Calculated properties

- TiOsSi (P-62m, #189): r²SCAN V/N 14 Å3/atom
- Li2YAgP2 (P3m1, #156): r2SCAN+rVV10 V/N 17 Å3/atom
- LiMg2B (P-3m1, #164): r²SCAN V/N 17 Å3/atom
- Ba2CrOsO6 (Fm-3m, #225): GGA-PBE V/N 13 Å3/atom
- MgVO2(OH)2 (Cc, #9): r2SCAN+D3 V/N 8 Å3/atom
- ZrCdIn2 (I4/mmm): r²SCAN V/N 22 Å3/atom
- half-Heusler ScPtSb: r2SCAN+rVV10 V/N 21 Å3/atom
- Sr3CdTa8O24 (P-31m, #162): HSE V/N 14 Å3/atom
- lithium beryllium phosphate (R3, #146): r2SCAN0 V/N 10 Å3/atom
- BaMnSbAs (Cmcm, #63): r²SCAN V/N 28 Å3/atom
- CuMnO2F2 (Cmmm, #65): r2SCAN+rVV10 V/N 11 Å3/atom
- CdV2(P2O7)2 (P-1, #2): r2SCAN+U V/N 12 Å3/atom; vs lab value: volume = 11.79 Å³/atom (diffraction)
- Mg2Ir5ZnB2 (P4/mbm, #127): GGA-PBE V/N 13 Å3/atom
- Zr2Ta3Cl2 (P-4m2, #115): GGA-PBE V/N 23 Å3/atom
- Na2Zn (I4/mmm, #139): r²SCAN V/N 27 Å3/atom
- CsFeSnS3 (Fmmm, #69): r2SCAN+rVV10 V/N 27 Å3/atom